Computed values

At the DFT-PBE level, PdNi3 [Cmmm, no. 65] shows a polycrystalline longitudinal sound velocity of 5.518 km s⁻¹, a transverse elastic wave velocity in the polycrystal of 2.916 km s⁻¹ and a Debye temperature from elastic constants of 422.1 K.
At the PET-OMat-S (machine-learned potential) level, TaNb3As2P2 [Cm, no. 8] (uniaxial [010] strain of -0.8%) (remark: without LO-TO splitting) shows a maximum zone-center phonon frequency (no LO-TO splitting) of 390 cm^-1.
According to SevenNet-l3i5 (machine-learned potential), Ruddlesden–Popper Li2SrNb2O7 [I4/mmm, no. 139] (uniaxial [001] strain of +0.5%) has a strain energy per atom of 0.071 meV/atom and an axial stress under uniaxial loading (tensile positive) of 0.368 GPa.
According to DFT (r2SCAN), Ba2SrTi3O9 [Cmmm, no. 65] (uniaxial [100] strain of +1.6%) has a distance from O to its farthest first-shell neighbor of 2.022 Å and an average lateral strain of -0.349 %.
According to DFT-PBE, NbOsCo3Cu3 [P-4m2, no. 115] (remark: doubtful: it includes the strain energy of another functional's geometry) has a heat of formation of 0.26 eV per atom.
According to DFT-PBEsol, ThCr2Si2-type LaCo2P2 (AFM, alternating (001) planes) (remark: doubtful) has an a of 3.711 Å and a length of lattice vector c of 11.25 Å. Experimentally, LaCo2P2 (tetragonal layered ThCr2Si2-type, I4/mmm) has a = 3.814, c = 11.041 Å (powder, diffraction).
At the DFT-PBE level, ordered Ge0.6Si0.4 [R3m, no. 160] ((0001)-plane biaxial strain: -2.4%) shows a calculated E_gap of 0.24 eV. Experimentally, Ge0.6Si0.4 (alloy, amorphous) has an optical gap of 1.41 eV (film, hydrogenated alloy).
At the hybrid DFT (HSE06) level, fluorite-type SiO2 shows a calculated E_gap of 3.59 eV. In the lab, SiO2 (quartz, P3121) shows a band gap of 9.0 eV (approximate).
At the DFT-PBEsol level, Ta2NbWO8 [P2/m, no. 10] shows a calculated E_gap of 0.00 eV.
According to DFT-PBEsol, Si8C3Ge5 [Cm, no. 8] ((001)-plane biaxial strain: -1.2%) has a density of electronic states g(E) within roughly 0.4 eV on either side of the Fermi level of 0.178 states/eV per atom and an average in-plane stress (tensile positive) of -2.064 GPa.
According to DFT-PBEsol, Ta2Zr3CN4 [I4/mmm, no. 139] has a ρ of 10.23 g/cm³, an average nearest-neighbour interatomic distance of 2.218 Å, an a of 3.173 Å, a length of lattice vector c of 22.68 Å and a mean distance between the zirconium site and the 6 closest atoms of 2.264 Å.
According to LAK, CrGeO3 [R-3, no. 148] has a magnetic moment per atom of 0.00 Bohr magnetons per atom.
According to DFT (r2SCAN), CsCl-type ScAg has a density of electronic states g(E) within roughly 0.2 eV on either side of the Fermi level of 0.704 states/eV per atom and a ⟨v_F⟩ of 5.289 10⁵ m/s.
According to DFT-PBE, cubic perovskite CsCaBr3 has an isotropic Poisson ratio (VRH) of 0.270, a polycrystalline longitudinal sound velocity of 3.077 km s⁻¹, a transverse elastic wave velocity in the polycrystal of 1.728 km s⁻¹ and a Debye temperature from elastic constants of 169.5 K.
According to DFT (r2SCAN), Na3PaF8 [I4/mmm, no. 139] (uniaxial [001] strain of +1.2%) (remark: without LO-TO splitting) has a maximum zone-center phonon frequency (no LO-TO splitting) of 540 cm^-1.
According to DFT-PBE, Zn3P2 [Pn-3m] has a density of electronic states g(E) within roughly 0.2 eV on either side of the Fermi level of 0.124 states/eV per atom.
At the DFT (r2SCAN) level, MnFeNi4O8 [F-43m] shows a magnetic moment per atom of 1.07 Bohr magnetons per atom.
According to MACE-MPA-0 (machine-learned potential), PbAs2Sb2O9 [I4/mmm, no. 139] has a heat of formation of -1.24 eV per atom.
At the DFT-PBEsol level, MgCdZnTe3 [P3m1, no. 156] (remark: without LO-TO splitting) shows a maximum zone-center phonon frequency (no LO-TO splitting) of 267 cm^-1.
At the r2SCANh level, MgMnTe2 [P-4m2, no. 115] (uniaxial [001] strain of -1.2%) shows a highest spin moment of any atom of 4.444 μB.
At the GFN1-xTB (tight binding) level, GaP [Fm-3m] (on the lattice of InP) shows a G_VRH of 29.28 GPa, a Young's modulus E in the Hill approximation of 75.25 GPa, an elastic tensor component C11 of 97.42 GPa, an elastic tensor component C12 of 38.89 GPa and an elastic tensor component C44 of 29.28 GPa. Experimentally, unstrained GaP (F-43m) has a shear modulus of 55.3 GPa (isotropic average of measured elastic constants) and a Young's modulus of 139 GPa (polycrystal, 298 K).
At the DFT-PBE level, Zr2Ge2SeO [P4mm, no. 99] (cell parameters taken from Zr2Ge2SO) (remark: doubtful) shows a density of electronic states g(E) within roughly 0.2 eV on either side of the Fermi level of 0.098 states/eV per atom.
According to PBE+D3(BJ), Ta2W2Se7Te [P1, no. 1] (uniaxial [001] strain of +0.8%) (remark: doubtful: it relaxed to a cell whose proportions differ from the given one's by over 8%) has a mean atomic volume of 21.1 Å3/atom.
According to PET-MAD-S 1.6 (machine-learned potential), a nanosheet of LuNbS6 (uniaxial ΔL/L_0 = -1.5% along the in-plane direction orthogonal to a shortest lattice vector) has a strain energy per atom of 1.810 meV/atom and a uniaxial stress (tension positive) of -1.694 N/m.